Simulation summary

When a neutral Si antisite on the C site (Si_C) in cubic SnSi3C4 (P-43m, No. 215) (32-atom simulation cell, with respect to the elemental phases) is calculated with SCAN (remark: doubtful: it includes the strain energy of another functional's geometry), the formation energy is 3.2 eV.
When F substituting for O (6-fold site) in Ba2CaMoO6 (I4/m) (16.7% F) is calculated with PW91, the net spin moment of the cell is 1 μB and the largest spin moment on one atom is 0.703 μB.
We ran DFT-LDA on trigonal Mg2SrCO(11-20) (P3m1, No. 156) (7.5 Å slab) (remark: doubtful: it includes the strain energy of another functional's geometry) and found that its surface energy is 0.9 J/m2.
When monoclinic ScYN2 (C2/m, No. 12) is calculated with MACE-MPA-0 (machine-learned potential), the formation energy is -1.8 eV/atom.
We ran GGA-PBE on hexagonal SnMn3 (P6_3/mmc, No. 194) and found that its volume is 14 Å³/atom. Measurements on it find a volume of 15.77 Å³/atom (diffraction).
We ran MACE-MPA-0 (machine-learned potential) on the (100) surface of Mg3ZnO4 (I4/mmm) (4.3 Å film) and found that its surface energy is 0.7 J/m2.
We ran GGA-PBEsol on a neutral H interstitial in HfTh3Pd12 (P-3m1) (32-atom cell) and found that its density of states within about 0.4 eV of the Fermi level is 0.246 states/eV per atom.
We ran r2SCAN meta-GGA on the neutral O vacancy (Vac_O) (next to 3 V) in monoclinic V3Al3C4O4 (Pm, No. 6) (28-atom simulation cell, with respect to the elemental phases) (remark: doubtful: it includes the strain energy of another functional's geometry) and found that its formation energy is 5.2 eV.
When monoclinic TiSiN2O (P2_1, No. 4) is calculated with GGA-PBE, the formation energy is -1.7 eV/atom.
When In2Al2S5O (C2) is calculated with WC (remark: doubtful: it includes the strain energy of another functional's geometry), the formation energy is -1.1 eV/atom.
When monoclinic LuLaO3 (P2_1/m, No. 11) is calculated with MACE-MPA-0 (machine-learned potential) (remark: without LO-TO splitting), the highest zone-center phonon frequency is 529 cm-1.
When a 2D slab of trigonal Al2InP3 (P3m1, No. 156) (number of layers: 1) is calculated with rVV10 (remark: doubtful), the density of states within about 0.2 eV of the Fermi level is 0.351 states/eV per atom.
When D023 Al3Hf(100) (8.0 Å slab) is calculated with GGA-PBE, the work function is 4.3 eV.
We ran GGA-PBE on β-Ge3N4(0001) (P6_3/m, No. 176) (6.2 Å slab) and found that its electron affinity is 5.1 eV.
When the (001) surface of α-cristobalite SiO2 (P41212) (5.3 Å film) is calculated with r2SCAN meta-GGA (remark: doubtful: it includes the strain energy of another functional's geometry), the surface energy is 2.2 J/m2. When SiO2 (amorphous) is measured, the mean surface energy is 0.26 J/m² (296 K, total surface energy, anhydrous, heat of solution).
We ran GGA-PBEsol on a Cr-on-Fe substitution (Cr_Fe) in rhombohedral AlInCo4Fe2 (R-3m, No. 166) (12.5% Cr doping) and found that its lattice constant a is 4.062 Å, its lattice constant c is 20.08 Å, its mean distance from the doped site to its 14 nearest neighbours is 2.661 Å and its change in volume per atom is 0.036 %.
When the (111) surface of L12 Ni3Fe (Pm-3m) (8.2 Å film) is calculated with revPBE, the work function is 4.9 eV.
We ran rigid-ion Morse (force field) on monoclinic SnGeSi2O8 (Pm, No. 6) and found that its highest zone-centre vibration of the computed cell is 968.7 cm⁻¹ and its energy of mixing from SnSiO4 and GeSiO4 in the Pmn21 structure is 14.85 meV/atom.
We ran GGA-PBE on monoclinic Mo4Nb3(110) (C2/m, No. 12) (9.2 Å slab) and found that its density of states within about 0.2 eV of the Fermi level is 1.029 states/eV per atom.
When monoclinic Ge2Bi2Te5 (Cm, No. 8) is calculated with DFT-LDA, the volume is 31 Å³/atom.
We ran r2SCAN+D3(BJ) on a sheet of tolbachite (CuCl2) (C2/m) (1 layer) and found that its largest spin moment on one atom is 0.552 μB.
We ran AM05 on Y3Sc3FeSbP (Pm) (remark: doubtful: it includes the strain energy of another functional's geometry) and found that its formation energy is -0.6 eV/atom.
When hexagonal Mo2WN3 (P-6m2, No. 187) is calculated with PET-MAD-S 1.6 (machine-learned potential), the lowest optical phonon at the zone centre (negative if imaginary) is 62.50 cm⁻¹.
When cubic HfRb2I6 (Fm-3m, No. 225) is calculated with SevenNet-0 (machine-learned potential), the volume is 46 Å³/atom.
We ran GGA-PBEsol on GaAs(110) (6.0 Å slab) and found that its calculated smallest direct gap is 0.852 eV. In the lab, bulk GaAs (zincblende, F-43m) shows a band gap of 1.43 eV.
We ran GGA-PBE on rhombohedral NiTiSi4(11-20) (R-3m, No. 166) (7.3 Å slab) and found that its density of states within about 0.2 eV of the Fermi level is 0.484 states/eV per atom.
We ran revTPSS on Nb substituting for V in ZrTi2VC4 (Pmmm) (1 in 4) (remark: doubtful: it includes the strain energy of another functional's geometry) and found that its substitution energy is -0.5 eV.
We ran PBE+D3(BJ) on a 2D slab of monoclinic SnGeSe4 (P2/m, No. 10) (2L) and found that its mean distance to the nearest neighbour is 2.613 Å, its height between the outermost atoms is 9.102 Å and its mean spacing of the layers is 5.953 Å.
We ran BLYP on the (100) surface of CrMnB8 (C2/m) (10.8 Å film) (remark: doubtful: it includes the strain energy of another functional's geometry) and found that its surface energy is 3.0 J/m2.
When InGa2Al2As5 (I-4m2) is calculated with GGA-PBEsol, the lattice constant a is 4.070 Å, the lattice constant c is 28.78 Å, the density is 4.758 g/cm³, the mean distance to the nearest neighbour is 2.478 Å and the shortest distance between two atoms is 2.459 Å.
When a neutral Al vacancy (site 1 of 2) in GaAl4As5 (Imm2) (30-atom cell) is calculated with GGA-PBE, the net spin moment of the cell is 1.097 μB and the largest spin moment on one atom is 0.099 μB.
We ran optB88-vdW on the (11-20) surface of PtSeTe (P3m1) (9.8 Å film) and found that its density of states within about 0.2 eV of the Fermi level is 0.191 states/eV per atom.